Computed values

PET-OMat-S (machine-learned potential) gives W8AlB3 [P422] an average volume per atom of 13 Å³/atom.

SevenNet-0 (machine-learned potential) gives ordered Mg$_{0.2}$Zn$_{0.8}$O [No. 166] an average volume per atom of 10 Å³/atom.

PBEsol+D3(BJ) predicts that CsHI$_{2}$ [No. 140] has an average volume per atom of 38 Å³/atom.

DFT-LDA predicts that SrTaO$_{3}$ [No. 127] has an average volume per atom of 13 Å³/atom.

r2SCAN+D4 gives orthorhombic magnesium silicon nitride an average volume per atom of 11 Å³/atom.

DFT (PBEsol) gives orthorhombic perovskite yttrium indium oxide (biaxial ε$_{∥}$ = +3%, (001) plane) an average volume per atom of 13 Å³/atom. In the lab, unstrained YInO3 (P63cm) shows a volume of 13.86 Å³/atom (diffraction).

PBE0+SOC predicts that Mg$_{2}$Zn$_{2}$S$_{3}$Te [No. 38] (uniaxial [010] strain of -2.4%) has an average volume per atom of 23 Å³/atom.

DFT (PBEsol) gives HfMoGe [No. 62] (biaxial ε$_{∥}$ = +4.5%, (100) plane) an average volume per atom of 18 Å³/atom.

TM predicts that CaLaSi$_{2}$ [No. 38] has an average volume per atom of 24 Å³/atom.

r2SCAN meta-GGA gives Rb5ClI4 [Immm] an average volume per atom of 48 Å³/atom.

DFT (PBEsol) predicts that zinc-blende CdTe [F-43m] (+2% uniaxial strain along [001]) has an average volume per atom of 34 Å³/atom. When unstrained CdTe (F-43m) is measured, the volume is 34.01 Å³/atom (diffraction).

rVV10 predicts that InTe [R3m] has an average volume per atom of 37 Å³/atom. Measurements on InTe (Fm-3m) find a volume of 29.22 Å³/atom (diffraction).

MACE-MPA-0+D3(BJ) (machine-learned potential) predicts that CsPS$_{3}$ [No. 71] has an average volume per atom of 29 Å³/atom.

HISS gives ordered Cd$_{0.4}$Hg$_{0.6}$S$_{0.2}$Se$_{0.2}$Te$_{0.6}$ [Cm, #8] an average volume per atom of 31 Å³/atom.

HSE06 hybrid DFT predicts that L12 MnNi$_{3}$ [No. 221] (biaxial ε$_{∥}$ = +1.6%, (001) plane) has an average volume per atom of 12 Å³/atom. Experiment gives unstrained MnNi3 (Pm-3m) a volume of 11.60 Å³/atom (diffraction).

HSE06 hybrid DFT predicts that SrTiSb [No. 139] (biaxial ε$_{∥}$ = +0.5%, (110) plane) has an average volume per atom of 28 Å³/atom.

PET-OMat-S (machine-learned potential) gives La$_{2}$TaNb$_{3}$Ir$_{4}$ [No. 21] an average volume per atom of 22 Å³/atom.

PBEsol0 predicts that Bi$_{2}$O$_{2}$S (bismuth oxysulfide) [No. 164] has an average volume per atom of 18 Å³/atom.

DFT (PBEsol) gives FePb$_{2}$ [No. 69] an average volume per atom of 21 Å³/atom.

MS2 gives TaRuAl [No. 107] an average volume per atom of 15 Å³/atom.

SevenNet-l3i5 (machine-learned potential) predicts that WRu$_{3}$Si$_{2}$ [No. 123] has an average volume per atom of 14 Å³/atom.

SevenNet-l3i5 (machine-learned potential) gives Au$_{3}$Cu [No. 123] an average volume per atom of 17 Å³/atom. When Au3Cu (Pm-3m) is measured, the volume is 15.58 Å³/atom (diffraction).

BEEF-vdW predicts that ScAgAu [No. 107] has an average volume per atom of 19 Å³/atom.

PET-OMat-S (machine-learned potential) predicts that MoTa$_{3}$Nb$_{2}$C$_{3}$ [No. 156] has an average volume per atom of 14 Å³/atom.

DFT (PBEsol) predicts that KPS$_{3}$ [No. 71] has an average volume per atom of 25 Å³/atom.

SCAN+rVV10 gives LaZnAl [No. 74] an average volume per atom of 21 Å³/atom.

PET-OMat-S (machine-learned potential) gives In$_{4}$GaAsSb$_{4}$ [No. 160] an average volume per atom of 34 Å³/atom.

optB88-vdW predicts that Al$_{4}$CN$_{2}$O [No. 121] (external pressure of 3 GPa) has an average volume per atom of 11 Å³/atom.

r2SCAN meta-GGA predicts that fluorite calcium fluoride (biaxial ε$_{∥}$ = +3%, (110) plane) has an average volume per atom of 14 Å³/atom. Measurements on unstrained CaF2 (Fm-3m) find a volume of 13.58 Å³/atom (diffraction).

DFT (PBEsol) gives Mg$_{4}$TaNbN$_{6}$ [No. 5] an average volume per atom of 10 Å³/atom.

DFT (PBEsol) gives TiCoSi [P4/nmm] an average volume per atom of 13 Å³/atom.

rigid-ion Morse (force field) gives ZnGeO$_{3}$ (zinc metagermanate) [No. 38] (uniaxial [010] strain of +2.4%) an average volume per atom of 14 Å³/atom.